First-principles data

Within r2SCAN+rVV10, trigonal GaIn2PS2 (space group P3m1) is found to have a cell volume per atom of 24 Å³/atom.
Within r2SCAN+D4, tetradymite-type Sb2Te2Se (space group R-3m) is found to have a cell volume per atom of 31 Å³/atom. Experiment gives Sb2Te2Se (R-3m) a volume of 30.32 Å³/atom (302 K, diffraction).
Within r2SCAN+rVV10, rhombohedral ordered KTa0.5Nb0.5O3 (space group R3m) is found to have a cell volume per atom of 13 Å³/atom.
hexagonal Ti2HgSi2N5 (space group P-6m2) was studied in r2SCAN+rVV10, where its cell volume per atom equals 12 Å³/atom.
cubic AuScGe (space group F-43m) was studied in r²SCAN, where its cell volume per atom equals 20 Å³/atom. When AuScGe (P63mc) is measured, the volume is 18.34 Å³/atom (diffraction).
B2 AlPd (space group Pm-3m) was studied in r2SCAN+rVV10, where its cell volume per atom equals 14 Å³/atom.
Within HSE06+D3, orthorhombic Ga3Cu3Te2I8 (space group C222) is found to have a cell volume per atom of 32 Å³/atom.
rhombohedral ordered In0.25Al0.75P (space group R3m) was studied in r2SCAN+rVV10, where its cell volume per atom equals 22 Å³/atom.
monoclinic UHg2O4 (space group P2/m) was studied in r2SCAN+rVV10, where its cell volume per atom equals 17 Å³/atom.
tetragonal CuTiSiAs (space group P4/nmm) was studied in r²SCAN, where its cell volume per atom equals 15 Å³/atom.
Within r²SCAN, tetragonal Be2CuTlTe4 (space group I-42m) is found to have a cell volume per atom of 27 Å³/atom.
tetragonal Rh2RbAs2 (space group I4/mmm) was studied in r2SCAN+rVV10, where its cell volume per atom equals 22 Å³/atom.
Within r²SCAN, tetragonal Al2GaRe (space group P4_2/mnm) is found to have a cell volume per atom of 18 Å³/atom.
La2SnS5 (space group Pbam) was studied in r2SCAN+rVV10, where its cell volume per atom equals 22 Å³/atom.
rhombohedral ordered Mg1.5Cd1.5Ag6Al (space group R32) was studied in r²SCAN, where its cell volume per atom equals 18 Å³/atom.
hexagonal ZrKS2 (space group P6_3/mmc) was studied in PBE, where its cell volume per atom equals 23 Å³/atom.
trigonal AlBeF5 (space group P321) was studied in r2SCAN+rVV10, where its cell volume per atom equals 12 Å³/atom.
rhombohedral PtBa2 (space group R-3m) was studied in r2SCAN+rVV10, where its cell volume per atom equals 44 Å³/atom.
Within r2SCAN+D4, rhombohedral GaGe2As (space group R3m) is found to have a cell volume per atom of 23 Å³/atom.
rhombohedral Ti2HfS6 (space group R-3) was studied in r²SCAN, where its cell volume per atom equals 21 Å³/atom.
Within r²SCAN, Tl4Al3Ge3O12Cl (space group P-43n) is found to have a cell volume per atom of 19 Å³/atom.
tetragonal ZnRuLu2 (space group P4/mmm) was studied in r²SCAN, where its cell volume per atom equals 19 Å³/atom.
TlBaI3 (space group Pnma) was studied in r2SCAN+rVV10, where its cell volume per atom equals 43 Å³/atom.
Within r2SCAN+rVV10, trigonal ZrMg3N (space group P3m1) is found to have a cell volume per atom of 18 Å³/atom.